optB86b-vdW predicts that AlGdO3 perovskite has a calculated smallest direct gap of 3.32 eV. Experiment gives AlGdO3 (Pnma) an optical gap of 7.08 eV (host exciton energy).

rVV10 predicts that α-BeCl2 has a calculated smallest direct gap of 6.40 eV.

MS2 predicts that bowieite (Rh2S3) has a calculated smallest direct gap of 0.93 eV. Experiment gives Rh2S3 (Pbcn) a band gap of 0.8 eV (300 K, thermal activation).

B3LYP gives Cd4As2I3 (space group Pa-3, no. 205) (on the r2SCAN+rVV10 structure) a calculated smallest direct gap of 2.50 eV.

DD-r²SCANH with spin-orbit coupling gives cadmium chloride (CdCl2) (space group R-3m, no. 166) (on the r2SCAN+rVV10 structure) a calculated smallest direct gap of 6.65 eV. In experiments on CdCl2 (R-3m), the band gap is 6.4 eV (single crystal, near-normal-incidence reflectance).

HSE06 with spin-orbit coupling gives zirconium tungsten oxide (ZrW2O8) (space group P2_13, no. 198) (on the r2SCAN structure) a calculated smallest direct gap of 5.24 eV. Experimentally, ZrW2O8 (P213) has a band gap of 4.0 eV (powder).

LC-ωPBE predicts that Ag2RbSbS4 (space group P3_221, no. 154) (on the r2SCAN+rVV10 structure) has a calculated smallest direct gap of 6.75 eV.

LC-ωPBE predicts that zinc-blende GaP (space group F-43m, no. 216) (on the r2SCAN structure) has a calculated smallest direct gap of 7.50 eV. In experiments on it, the smallest direct gap is 2.8 eV (zincblende, Γ15v to Γ1c).

G0W0 from r²SCAN gives Ca5B3O9F (space group Cm, no. 8) (on the r2SCAN structure) a calculated smallest direct gap of 7.32 eV.

DFT-HSE06 gives aragonite-type SrCO3 a calculated smallest direct gap of 6.49 eV.

LC-ωPBE predicts that thallium mercury chloride (TlHgCl3) (space group Pnma, no. 62) (on the r2SCAN+rVV10 structure) has a calculated smallest direct gap of 8.40 eV. In experiments on it, the band gap is 2.74 eV (single crystal, 292 K, optical absorption edge).

rev-vdW-DF2 gives BiTeI (space group P3m1, no. 156) a calculated smallest direct gap of 1.14 eV. In the lab, BiTeI (P-3m1) shows a band gap of 0.38 eV.

revPBE gives EuK2SiSe5 (space group P2_1/c, no. 14) a calculated smallest direct gap of 0.23 eV. In experiments on EuK2SiSe5 (P21/c), the band gap is 2.0 eV (monoclinic).

r²SCAN+D4 predicts that lithium yttrium fluoride (LiYF4) (space group I4_1/a, no. 88) has a calculated smallest direct gap of 9.00 eV. As measured, it has a band gap of 10.0 eV (scheelite).

AM05 predicts that carobbiite (KF) has a calculated smallest direct gap of 6.18 eV. Experimentally, it has a band gap of 10.7 eV (rocksalt).

HSE06, corrected for spin-orbit coupling gives demicheleite-(Br) (BiSBr) a calculated smallest direct gap of 1.91 eV. Experiment gives BiSBr (Pnma) a smallest direct gap of 2.03 eV (film, photothermal deflection spectroscopy).

DFT-HSE06 predicts that natrotantite (Ta4Na2O11) has a calculated smallest direct gap of 5.20 eV. Experimentally, Ta4Na2O11 (R-3c) has a smallest direct gap of 4.5 eV (powder, UV-vis diffuse reflectance).

evGW0 predicts that defect chalcopyrite ZnGa2S4 (space group I-4) (on the r2SCAN structure) has a calculated smallest direct gap of 4.17 eV.

HSE06+D3 predicts that rutile FeF2 (space group P4_2/mnm, no. 136) (remark: D3 may have made this false) has a calculated smallest direct gap of 3.85 eV.

G0W0 from PBE gives red bronze Mo3KO9 (space group C2/m, no. 12) (on the r2SCAN structure) a calculated smallest direct gap of 1.38 eV.

r²SCAN0 predicts that BiBa6B3S12 (space group P2_1/c, no. 14) has a calculated smallest direct gap of 4.43 eV.

HSE06+D3 predicts that niobium bromide (NbBr5) (space group P-1, no. 2) has a calculated smallest direct gap of 2.54 eV.

B3LYP predicts that strontium chromium oxide (SrCrO4) (space group P2_1/c, no. 14) has a calculated smallest direct gap of 4.67 eV.

CAM-B3LYP gives cotunnite (PbCl2) (space group Pnma, no. 62) (on the r2SCAN+rVV10 structure) a calculated smallest direct gap of 7.77 eV. Measurements on it find a band gap of 4.86 eV (probably a direct gap, at an unstated temperature, from optical spectra, on microcrystals embedded in NaCl).

optB86b-vdW gives Pd3P2S8 (space group P-3m1, no. 164) a calculated smallest direct gap of 1.58 eV.

r²SCAN0 gives barium nickel fluoride (BaNiF4) (space group Cmc2_1, no. 36) a calculated smallest direct gap of 8.23 eV.

CAM-B3LYP predicts that chalcopyrite AlCuSe2 (on the r2SCAN structure) has a calculated smallest direct gap of 4.98 eV. As measured, it has a band gap of 2.7 eV (chalcopyrite, direct).

r²SCAN0 gives Mg10Si3O18H4 (space group Pnn2, no. 34) a calculated smallest direct gap of 8.59 eV.

PBE0 gives silver vanadium oxide (Ag4V2O7) (space group Pbca, no. 61) (on the r2SCAN structure) a calculated smallest direct gap of 3.48 eV.

DFT-r2SCAN gives matlockite-type SrClF (space group P4/nmm) a calculated smallest direct gap of 6.51 eV.

GLLB-SC predicts that Bi3TeO9B (space group P6_3, no. 173) (on the r2SCAN structure) has a calculated smallest direct gap of 4.87 eV.

vdW-DF3-opt2 gives red lead (Pb3O4) a calculated smallest direct gap of 1.22 eV.